First-principles data

Calculations on AgInSiSe4 (space group I-4) with r²SCAN+rVV10 and r²SCAN yield an effective e33 along the optimum direction of 0.22 C/m2, an effective d33 along the optimum direction of 4.4 pC/N, a maximum shear piezoelectric coefficient d of 8.9 pC/N, a magnitude of dh of 0.0 pC/N, a largest longitudinal open-circuit electric field per unit uniaxial stress of 49.0 mV m/N and a square of the maximum thickness-mode electromechanical coupling factor of 0.7 %.

Calculations on AgGaSnTe4 (space group I-4) with r²SCAN with spin–orbit coupling (remark: The undoped crystal's own electrons and holes change the coefficient by 10 μV/K or more up to 10¹⁹ per cm³ at 900 K, and the second set's often at heavier doping and lower temperature too. Those values hang on the gap, and on giving electrons and holes the same relaxation time. r2SCAN usually makes a gap too narrow. HSE06 gives these bands a gap of 0.96 eV) yield an intrinsic Seebeck coefficient at 300 K of 178 μV K⁻¹, an intrinsic Seebeck coefficient at 600 K of -1 μV K⁻¹ and an intrinsic Seebeck coefficient at 900 K of -10 μV K⁻¹.

With r2SCAN, we obtain for MgTiIrGa (space group F-43m) an E_f of -0.6 eV per atom.

Calculations on InF2 (space group C2/c) (at T = 300 K) with r2SCAN yield a 50% thermal conductivity accumulation frequency at 100 nm grain size of 48 cm^-1 and a 90% thermal conductivity accumulation frequency at 100 nm grain size of 409 cm^-1.

Calculations on Sr2TiIrO6 (space group C2/m) (at T = 300 K) with r2SCAN yield a cubic anharmonicity of the forces at classical thermal amplitudes as a percentage of the harmonic term of 14, a four-phonon scattering as a percentage of all scattering of heat-carrying phonons of 16 and a coherence contribution to lattice thermal conductivity in percent of 10.

Calculations on Ba(PF6)F (space group P-1) with r2SCAN yield a hole effective mass in the Fröhlich model of 9.5 m₀ and a Fröhlich-model mass m* of conduction electrons of 0.62 m₀.

With r²SCAN+rVV10 and r²SCAN, we obtain for HgZnSe2 (space group Pna21) a maximum thickness-shear-mode (TSM) coupling coefficient k² of 1.6 %, a maximum e31,f of 0.35 C/m2 and a max. energy harvesting FoM of 0.9 GPa.

Calculations on holes in Zr2RuPdSb2 (space group I-42d) with r²SCAN with spin–orbit coupling (remark: The undoped crystal's own electrons and holes change the coefficient by 10 μV/K or more up to 10¹⁹ per cm³ at 900 K, and the second set's often at heavier doping and lower temperature too. Those values hang on the gap, and on giving electrons and holes the same relaxation time. HSE06 gives these bands a gap of 1.14 eV) yield a Seebeck coefficient at 900 K and a carrier concentration of 1e+18 cm⁻³ of 272 μV K⁻¹, a Seebeck coefficient at 900 K and a carrier concentration of 1e+19 cm⁻³ of 585 μV K⁻¹, a Seebeck coefficient at 900 K and a carrier concentration of 1e+20 cm⁻³ of 406 μV K⁻¹ and a Seebeck coefficient at 900 K and a carrier concentration of 1e+21 cm⁻³ of 221 μV K⁻¹.

With r²SCAN+rVV10 and r²SCAN, we obtain for BaLa2Ge2S8 (space group Cc) (remark: signs depend on the cell's orientation) a piezoelectric modulus e31 of -0.13 C/m2, a piezoelectric modulus e32 of 0.12 C/m2, a piezoelectric modulus e33 of -0.05 C/m2 and a piezoelectric modulus e35 of 0.14 C/m2.

With r²SCAN and r²SCAN+rVV10, we obtain for BaCaZnP2 (space group Cmc21) (remark: signs depend on the cell's orientation) an electrooptic constant r33 of 3.68 pm/V, an electrooptic constant r13 of -0.51 pm/V, an electrooptic constant r51 of -0.38 pm/V, an electrooptic constant r42 of -0.27 pm/V and an electrooptic constant r23 of 0.07 pm/V.

Calculations on Ag3(NO3)2(N3) (space group Cmc21) with r2SCAN yield an effective e33 along the optimum direction of 0.48 C/m2, a square of the maximum thickness-mode electromechanical coupling factor of 5.2 % and a maximum e31,f of 0.87 C/m2.

Calculations on MnAl2Te4 (space group I-42m) (at T = 600 K) with r²SCAN+rVV10 yield a κL ∥ a (within one 100 nm grain) of 2.6 W/(m·K), a lattice contribution to the thermal conductivity along b within one grain of size 100 nm of 2.6 W/(m·K) and a grain-interior phonon thermal conductivity parallel to c at 100 nm grain size of 1.2 W/(m·K).

Calculations on SrCa2O3 (space group P-3m1) with r2SCAN yield a strongest infrared line wavenumber of 255 cm^-1, a maximum IR mode intensity of 2673 km/mol, an IR intensity summed over all modes of 4052 km/mol and a highest polar LO phonon frequency of 536 cm^-1.

With r2SCAN, we obtain for Zn 2p in γ2-AuZn3 (reference: zinc, in space group 194) a Fermi-referenced EB of 1021.86 eV, a core-electron binding energy shift (ΔCEBE) of 0.06 eV, an initial-state CLS of -0.09 eV and a screening contribution to the core-level shift of 0.15 eV.

With r2SCAN, we obtain for Cu6TaNbSe8 (space group F-43m) a highest polar LO phonon frequency of 321 cm^-1.

Calculations on Tb3GaO6 (space group Cmc21) (at T = 300 K) with r2SCAN yield a median mean free path (MFP) of heat-conducting phonons of 72 nm, a median vg of heat-carrying phonons of 2.7 km s⁻¹ and a thermal-conductivity-weighted median phonon lifetime of 20 ps.

Calculations on n-type carriers in CdBeS2 (space group I-42d) with r²SCAN with spin–orbit coupling yield a Seebeck coefficient at 900 K and a carrier concentration of 1e+18 cm⁻³ of -484 μV K⁻¹, a Seebeck coefficient at 900 K and a carrier concentration of 1e+19 cm⁻³ of -289 μV K⁻¹ and a Seebeck coefficient at 900 K and a carrier concentration of 1e+20 cm⁻³ of -124 μV K⁻¹.

Calculations on AgIn2SbTe2 (space group I-4m2) with r²SCAN+rVV10 yield an average second-order on-site IFC of Ag atoms of 52 N/m, an average second-order on-site IFC of In atoms of 111 N/m, an average second-order on-site IFC of Sb atoms of 136 N/m and an average second-order on-site IFC of Te atoms of 103 N/m.

With r²SCAN+U, we obtain for KNiP3O9 (space group R3) a V/N of 15 Å³/atom. In experiments on KNiP3O9 (R3), the volume is 14.58 Å³/atom (diffraction).

Calculations on laurionite-type lead hydroxyiodide with r2SCAN yield a F_vib including zero-point energy at 50 K of 94 meV per atom, a F_vib including zero-point energy at 100 K of 87 meV per atom, a F_vib including zero-point energy at 200 K of 64 meV per atom, a F_vib including zero-point energy at 298 K of 32 meV per atom, a F_vib including zero-point energy at 600 K of -103 meV per atom and a F_vib including zero-point energy at 1000 K of -335 meV per atom.

With r²SCAN+U, we obtain for clinopyroxene manganese metagermanate (at T = 600 K) a frequency at 50% cumulative lattice thermal conductivity of 64 cm^-1 and a frequency at 90% cumulative lattice thermal conductivity of 204 cm^-1.

Calculations on holes in Zn3BeSe4 (space group P-43m) with HSE06 with spin–orbit coupling yield a peak τ-scaled power factor σS²/τ at 300 K of 7.5 ×10¹⁰ W/(m K² s), a peak τ-scaled power factor σS²/τ at 600 K of 26 ×10¹⁰ W/(m K² s) and a peak τ-scaled power factor σS²/τ at 900 K of 54 ×10¹⁰ W/(m K² s).

With r2SCAN, we obtain for LaGaO3 (space group Imma) (remark: without LO-TO splitting) a maximum zone-center phonon frequency (no LO-TO splitting) of 718 cm^-1.

With r²SCAN+U, we obtain for Ba3Mo2O8 (space group C2) a net magnetization of 0.0 μB per atom.

With r2SCAN, we obtain for MgSnF4 (space group P-1) a strongest infrared line wavenumber of 375 cm^-1, a maximum IR mode intensity of 243 km/mol, an IR intensity summed over all modes of 2046 km/mol and a highest polar LO phonon frequency of 560 cm^-1.

Calculations on BaZn2Sn2 (space group P4/nmm) with PBEsol with spin–orbit coupling yield a SC transition temperature (mu star = 0.10) of 0.49 K and a SC transition temperature (mu star = 0.16) of 0.00 K.

Calculations on Mg7NiSi4O16 (space group P-1) (at T = 300 K) with r²SCAN+U yield a cubic anharmonicity of the forces at classical thermal amplitudes as a percentage of the harmonic term of 13, a four-phonon scattering as a percentage of all scattering of heat-carrying phonons of 3 and a coherence contribution to lattice thermal conductivity in percent of 6.

With r²SCAN+U, we obtain for Ba4NiO6 (space group R-3c) a barium phonon band centre of 106 cm^-1, a nickel phonon band centre of 301 cm^-1 and an oxygen phonon band centre of 339 cm^-1.

Calculations on YIr3B2 (space group P6/mmm) with PBEsol with spin–orbit coupling yield a phonon cutoff energy of 90 meV.

With r2SCAN, we obtain for TiFeAl2 (space group F-43m) a one-dimensional rms displacement of Ti atoms at 298 K of 0.072 angstrom, a one-dimensional rms displacement of Fe atoms at 298 K of 0.077 angstrom and a one-dimensional rms displacement of Al atoms at 298 K of 0.082 angstrom.

Calculations on Te 3d5/2 in beta-germanium telluride with HSE06 yield a binding energy relative to the valence band maximum of 569.58 eV.

Calculations on Pt5Se4 (space group P21/c) with r2SCAN yield a maximum phonon wavenumber of 251 cm^-1, an average phonon frequency ⟨ω⟩ of 159 cm^-1, a Debye temperature from the first moment of the phonon density of states of 304 K, a widest gap in the phonon density of states of 0 cm^-1, a phonon zero-point energy EZP of 29.5 meV per atom and a constant-volume specific heat capacity at 298 K of 0.165 kJ/(kg K).